Computed values

| formula | space group | case | theory | remark | result | measured |
|---|---|---|---|---|---|---|
| GaAl2B2N5 | Cm | - | HSE06@PBE | - | theoretical lowest direct band-gap energy E_dir 4.360 eV | - |
| Fe2CoPt2Cu3 | Pmm2 | - | EAM (force field) | - | min. optical phonon freq. at Γ (imag. as negative) 92.92 cm^-1 | - |
| Fe3CoPdNi | Amm2 | uniaxial strain ε = +1.5% along [001] | MACE-MPA-0 (machine-learned potential) | - | atomic volume 12 Å3/atom | - |
| CaLaTi2O6 | Fm-3m | - | MACE-MPA-0 (machine-learned potential) | - | ΔHf -3.3 eV/atom | - |
| ordered PdNi3Ge0.5Si3.5 | Pm | - | PET-OMat-S (machine-learned potential) | - | atomic volume 13 Å3/atom | - |
| Pb2FeGe2O7 | P-42_1m | - | r²SCAN | - | largest single-site spin moment (m_max) 3.600 μ_B | - |
| sinoite (Si2N2O) | - | uniaxial strain ε = -0.5% along [001] | GLLB-SC | - | theoretical lowest direct band-gap energy E_dir 7.918 eV | - |
| Ga3RuC4 | Immm | - | MACE-MPA-0 (machine-learned potential) | - | arithmetic mean of the Voigt and Reuss shear moduli 40.38 GPa; VRH Young's modulus 107.9 GPa | - |
| ordered Ge0.5Sn0.5Te2 | - | 2D slab | GGA-PBE | doubtful | D(E) averaged from about 0.2 eV below to about 0.2 eV above EF 0.618 states/eV per atom | - |
| LiBiCl4 | C2/m | - | PET-MAD-S 1.6+D3(BJ) (machine-learned potential) | - | ΔHf -1.5 eV/atom | - |
| ordered Zr0.5Hf0.5O2 | R-3m | - | DFT-LDA | - | ΔHf -3.9 eV/atom | - |
| W3NbGe2Si6 | C2/m | - | SevenNet-l3i5 (machine-learned potential) | - | arithmetic mean of the Voigt and Reuss shear moduli 91.38 GPa; VRH Young's modulus 238.6 GPa; ν_VRH 0.306; isotropic aggregate VP 5.962 km s⁻¹; polycrystalline transverse sound velocity 3.154 km s⁻¹; Debye temperature derived from elastic moduli 431.1 K | - |
| Ca2WMoO8 | C2 | - | PET-MAD-S 1.6+D3(BJ) (machine-learned potential) | - | atomic volume 13 Å3/atom | - |
| MoSi2-type Au2Al | - | 4 GPa | GGA-PBEsol | - | atomic volume 16 Å3/atom | - |
| ordered Ga0.8Al0.2P | R3m | - | HSE | - | theoretical lowest direct band-gap energy E_dir 2.585 eV | - |
| NaBiO2 | C2/c | - | GGA-PBE | - | theoretical lowest direct band-gap energy E_dir 1.226 eV | - |
| IrMoNi2Si4 | Pm | - | PET-OMat-S (machine-learned potential) | - | atomic volume 13 Å3/atom | - |
| Cr3Si | Pm-3n | - | r²SCAN | - | ΔHf -0.1 eV/atom | formation enthalpy -30 kcal/mol (298 K) |
| clausthalite (PbSe) | - | - | GGA-PBEsol | - | atomic volume 28 Å3/atom | volume 28.67 Å³/atom (298 K, diffraction) |
| 3R-ScCuO2 | - | 1.5 GPa | r²SCAN | - | atomic volume 13 Å3/atom | ScCuO2 (R-3m) at ambient pressure: volume 12.75 Å³/atom (diffraction) |
| SnSi5C6 | P3m1 | - | r²SCAN | - | theoretical band gap Eg 1.0 eV | - |
| SrTaNb2O6 | Amm2 | (100) plane strained biaxially by -1% | DFT-LDA | - | D(E) averaged from about 0.2 eV below to about 0.2 eV above EF 0.394 states/eV per atom; strain energy 3.324 meV/atom; average of the two in-plane principal stresses (tension taken as positive) -3.894 GPa | - |
| LaAgSeTe | R3m | - | HSE06@PBE | - | theoretical band gap Eg 2.5 eV | - |
| ordered Sc0.5Ga0.5N | R-3m | - | vdW-DF-cx | - | atomic volume 11 Å3/atom | - |